Simulation summary

At the r2SCAN meta-GGA level, Sr23CoNb4O32 (space group Cm) (remark: the magnetic order is undecided) shows a largest atomic magnetic moment of 0.41 Bohr magnetons and a spontaneous magnetization of 0.00 T.

At the r2SCAN meta-GGA level, Mn2GaAl (space group Pmmm) shows a largest atomic magnetic moment of 3.31 Bohr magnetons, a spontaneous magnetization of 0.00 T, an unsigned degree of spin polarisation at E_F of 0.00 % and an energy by which FM order is favored over the best competing order of -58 meV per magnetic atom.

According to r2SCAN meta-GGA, MgCr2Se4 (space group Fd-3m, #227) has a largest atomic magnetic moment of 2.95 Bohr magnetons, a spontaneous magnetization of 0.45 T and an energy by which FM order is favored over the best competing order of 14 meV per magnetic atom.

According to r2SCAN+rVV10, VSe5 (space group P-1, #2) has a largest atomic magnetic moment of 1.20 Bohr magnetons, a spontaneous magnetization of 0.00 T and an energy by which FM order is favored over the best competing order of -97 meV per magnetic atom.

At the r2SCAN meta-GGA level, Y20FeSi11 (space group Amm2, #38) shows a largest atomic magnetic moment of 2.69 Bohr magnetons, a spontaneous magnetization of 0.00 T, an unsigned degree of spin polarisation at E_F of 0.00 % and an energy by which FM order is favored over the best competing order of -5 meV per magnetic atom.

At the HSE06 hybrid DFT level, Ca16PN8F7 (space group P-1, #2) (remark: the magnetic order is undecided) shows a largest atomic magnetic moment of 0.54 Bohr magnetons and a spontaneous magnetization of 0.00 T.

According to r2SCAN meta-GGA, Mn2VGe (space group Fm-3m, #225) has a largest atomic magnetic moment of 3.50 Bohr magnetons, a spontaneous magnetization of 1.03 T and an unsigned degree of spin polarisation at E_F of 48 %.

According to r2SCAN meta-GGA, Sc16HfCo24Ir7 (space group C2/m) has a largest atomic magnetic moment of 1.62 Bohr magnetons, a spontaneous magnetization of 0.00 T, an unsigned degree of spin polarisation at E_F of 0.00 % and an energy by which FM order is favored over the best competing order of -11 meV per magnetic atom.

At the r2SCAN meta-GGA level, Mg7NiIn8F40 (space group P-1) (remark: the magnetic order is undecided) shows a largest atomic magnetic moment of 1.72 Bohr magnetons, a spontaneous magnetization of 0.03 T and an energy by which FM order is favored over the best competing order of 0.0 meV per magnetic atom.

According to r2SCAN+U, LaCrO3 (space group Pnma, #62) has a largest atomic magnetic moment of 2.37 Bohr magnetons, a spontaneous magnetization of 0.00 T and an energy by which FM order is favored over the best competing order of -63 meV per magnetic atom. Experiment gives it an ordered moment of 2.49 μB (powder, for Cr, neutron diffraction).

At the r2SCAN meta-GGA level, Y2MnIr3 (space group P63/mmc) shows a largest atomic magnetic moment of 3.48 Bohr magnetons, a spontaneous magnetization of 0.00 T, an unsigned degree of spin polarisation at E_F of 0.00 % and an energy by which FM order is favored over the best competing order of -85 meV per magnetic atom.

According to r2SCAN meta-GGA, Sc3CoC4 (space group Immm, #71) (remark: the magnetic order is undecided) has a largest atomic magnetic moment of 0.60 Bohr magnetons, a spontaneous magnetization of 0.00 T, an unsigned degree of spin polarisation at E_F of 0.00 % and an energy by which FM order is favored over the best competing order of -7 meV per magnetic atom.

At the r2SCAN meta-GGA level, Zn8Be7AuS16 (space group P1, #1) (remark: the magnetic order is undecided) shows a largest atomic magnetic moment of 0.25 Bohr magnetons, a spontaneous magnetization of 0.02 T and an energy by which FM order is favored over the best competing order of -1 meV per magnetic atom.

At the HSE06 hybrid DFT level, CaCu3Ni4V16O48 (space group C2, #5) (remark: the magnetic order is undecided) shows a largest atomic magnetic moment of 1.72 Bohr magnetons, a spontaneous magnetization of 0.13 T and an energy by which FM order is favored over the best competing order of 0.0 meV per magnetic atom.

According to r2SCAN+U, Ba3V2O7 (space group I4/mmm) has a largest atomic magnetic moment of 0.76 Bohr magnetons, a spontaneous magnetization of 0.00 T and an energy by which FM order is favored over the best competing order of -51 meV per magnetic atom.

According to r2SCAN meta-GGA, NdMn6Ge6 (space group Amm2) (remark: 4f moments left out) has a largest atomic magnetic moment of 3.47 Bohr magnetons, a spontaneous magnetization of 0.00 T, an unsigned degree of spin polarisation at E_F of 0.00 % and an energy by which FM order is favored over the best competing order of -29 meV per magnetic atom.

According to r2SCAN meta-GGA, YCoNi (space group Imma) has a largest atomic magnetic moment of 1.57 Bohr magnetons, a spontaneous magnetization of 0.00 T, an unsigned degree of spin polarisation at E_F of 0.00 % and an energy by which FM order is favored over the best competing order of -5 meV per magnetic atom.

According to r2SCAN meta-GGA, inverse Heusler Mn2RuSi has a largest atomic magnetic moment of 3.28 Bohr magnetons, a spontaneous magnetization of 0.48 T and an unsigned degree of spin polarisation at E_F of 100 %.

At the r2SCAN+rVV10 level, La2Bi (space group I4/mmm, #139) shows a largest atomic magnetic moment of 0.24 Bohr magnetons, a spontaneous magnetization of 0.11 T, an unsigned degree of spin polarisation at E_F of 15 % and an energy by which FM order is favored over the best competing order of 5 meV per magnetic atom.

According to r2SCAN0, ScMoO4 (space group Pbcn, #60) has a largest atomic magnetic moment of 0.51 Bohr magnetons, a spontaneous magnetization of 0.00 T and an energy by which FM order is favored over the best competing order of -1 meV per magnetic atom.

At the r2SCAN+U level, SrW4O12 (space group Im-3m, #229) shows a largest atomic magnetic moment of 0.06 Bohr magnetons, a spontaneous magnetization of 0.02 T and an unsigned degree of spin polarisation at E_F of 2 %.

At the r2SCAN meta-GGA level, SrFeSbO5 (space group Pbam, #55) shows a largest atomic magnetic moment of 3.82 Bohr magnetons, a spontaneous magnetization of 0.00 T and an energy by which FM order is favored over the best competing order of -8 meV per magnetic atom.

At the r2SCAN meta-GGA level, ZrTiPd (space group Amm2, #38) (remark: the magnetic order is undecided) shows a largest atomic magnetic moment of 0.37 Bohr magnetons, a spontaneous magnetization of 0.06 T, an unsigned degree of spin polarisation at E_F of 2 % and an energy by which FM order is favored over the best competing order of 1 meV per magnetic atom.

According to r2SCAN+U, CdMn23F48 (space group P1, #1) has a largest atomic magnetic moment of 4.24 Bohr magnetons, a spontaneous magnetization of 0.06 T and an energy by which FM order is favored over the best competing order of -17.2 meV per magnetic atom.